DFT results

In experiments on YAuSi (P63mc), the volume is 20.03 Å³/atom (diffraction). At the TM level, YAuSi (space group Cmc21) shows an average volume per atom of 20 Å³ per atom. At the DFT-LDA level, La3Pt2NiIn3(10-10) surface (space group P-62m, #189) (6.6 Å thick) (remark: doubtful: it includes the strain energy of another functional's geometry) shows an E_surf of 1.3 J/m^2. As measured, TiO2 (Pbcn) has a band gap of 3.18 eV (powder, nanostructure, valence-loss EELS and UV-VIS diffuse reflectance). At the HSE level, TiO2-II(110) surface (3.5 Å thick) shows a calculated band gap E_g of 4.9 eV. At the GGA-PBEsol level, a neutral vacant Zn site in RhCoZnAl (space group F-43m, #216) (32-atom cell, chemical potentials of the pure elements) shows an E_form of 2.6 eV. At the OFR2 level, a neutral vacant K site in KBi2SbO6 (space group R3, #146) (calculated in a cell of 40 atoms) shows a total magnetic moment per cell of 1 Bohr magnetons and a maximum site-projected spin moment of 0.173 Bohr magnetons. At the HISS level, the (110) surface of SrSn2Se3 (space group Pmc21) (11.3 Å film) shows an EA of 3.2 eV. At the MACE-MPA-0 (machine-learned potential) level, B8C4Se3S (space group C2, #5) shows a Hill shear modulus of 124.8 GPa, an E_Hill of 310.3 GPa, a max. Γ phonon freq. (computed cell) of 794.3 1/cm, an alloy formation enthalpy from the I-42d parent compounds B2CS and B2CSe of 5.612 meV atom⁻¹, a ν_H of 0.243 and a longitudinal acoustic velocity (polycrystalline average) of 9.375 km/s. At the r2SCAN+SOC level, Nb substituting for Ta in TaWN (space group P4/nmm, #129) (site fraction 1/8) shows an average DOS within approximately ±0.4 eV of the Fermi level of 0.252 states/eV per atom. According to r2SCAN+SOC, Pt substituting for Pd (site 1 of 4) in LaHf2Pd9 (space group P4/mmm, #123) (site fraction 1/18) has an average DOS within approximately ±0.4 eV of the Fermi level of 0.129 states/eV per atom. At the r2SCAN+rVV10+SOC level, Na substituting for Zr in HfZrAg (space group I4mm) (1 in 9) shows an average DOS within approximately ±0.4 eV of the Fermi level of 0.577 states/eV per atom. At the MACE-MPA-0+D3(BJ) (machine-learned potential) level, InGaB2As2P2 (space group P1, #1) shows an average volume per atom of 18 Å³ per atom. According to SCAN, KNaAuAsO4 (space group I-4) has an orientationally averaged effective hole mass (harmonic average) of 2.837 m0. At the r2SCAN+D3(BJ) level, a two-dimensional structure of PtS2Cl2 (space group C2/m, #12) (1 ML) shows an ionization energy of 7.1 eV. According to HSE, Ca5Ag (space group P4/mmm, #123) has an average DOS within approximately ±0.2 eV of the Fermi level of 0.864 states/eV per atom. At the r2SCAN+D3(BJ)-ATM level, Hf substituting for In (site 2 of 3) in ZnIn3AsSe4 (space group P1) (1 in 12) (remark: doubtful: the moment doesn't fit the electron count, so bands are partly filled on this k-mesh) shows a total magnetic moment per cell of 0.889 Bohr magnetons and a maximum site-projected spin moment of 0.326 Bohr magnetons. At the r2SCAN+D3(BJ)-ATM level, Ba2LaRuS6 (space group Fm-3m, #225) (remark: not the ground state) shows an average DOS within approximately ±0.4 eV of the Fermi level of 0.453 states/eV per atom, a spin polarization around the Fermi energy of -64.50 % and a maximum site-projected spin moment of 1.556 Bohr magnetons.